First-principles data

We ran HSE06 on Zn2SiTe4 (space group I-42m) and found that its calculated VBM–CBM gap is 2.16 eV. When stannite SnMgCu2S4 is calculated with DD-r²SCANH with spin-orbit coupling, the calculated VBM–CBM gap is 1.48 eV. When it is measured, the band gap is 1.6 eV. We ran HSE06+D3 on HgCd2Te3 (space group Cc) and found that its calculated VBM–CBM gap is 1.13 eV. We ran r²SCAN+rVV10 on monoclinic CuC6N4H6 (space group P21/c) and found that its calculated VBM–CBM gap is 1.84 eV. We ran HSE06 on orthorhombic ReLi5N4 (space group Pmmn) and found that its calculated VBM–CBM gap is 4.09 eV. We ran HSE06+D3 on tetragonal ordered Sc0.25Ga0.75N5O14 (space group I-4) and found that its calculated VBM–CBM gap is 3.86 eV. When monoclinic In2ScS4 (space group C2/m) is calculated with HSE06, the calculated VBM–CBM gap is 2.46 eV. We ran HSE06 on hexagonal ordered Sc1.5Al0.5N (space group P63/mmc) and found that its calculated VBM–CBM gap is 0.00 eV. We ran G0W0 with spin-orbit coupling on rhombohedral RbSbTe2 (space group R-3m) and found that its calculated VBM–CBM gap is 1.15 eV. We ran PBE0 on Ag8Pt(BC4N4)7(CN)4 (space group Cm) and found that its calculated VBM–CBM gap is 1.87 eV. We ran HSE06 on chalcopyrite InCuSe2 (space group I-42d) and found that its calculated VBM–CBM gap is 0.77 eV. In experiments on it, the band gap is 1.04 eV (chalcopyrite, single crystal, 300 K, spectroscopic ellipsometry). When orthorhombic SnMg2Se4 (space group Pnma) is calculated with DD-RSH-CAM with spin-orbit coupling, the calculated VBM–CBM gap is 2.69 eV. When orthorhombic ordered Mg0.8Zn0.2Se (space group Cmc21) is calculated with HSE06, the calculated VBM–CBM gap is 3.43 eV. We ran r²SCANh on monoclinic ordered Ga3Sn0.125Si0.875CN3 (space group Cm) and found that its calculated VBM–CBM gap is 3.56 eV. We ran HSE06 on monoclinic Co2Te3O8 (space group C2/c) and found that its calculated VBM–CBM gap is 3.72 eV. We ran r2SCAN on hexagonal Pr2O3 (remark: 4f levels left out) and found that its calculated VBM–CBM gap is 4.19 eV. As measured, it has an optical gap of 3.9 eV (at an unstated temperature, on a single crystal).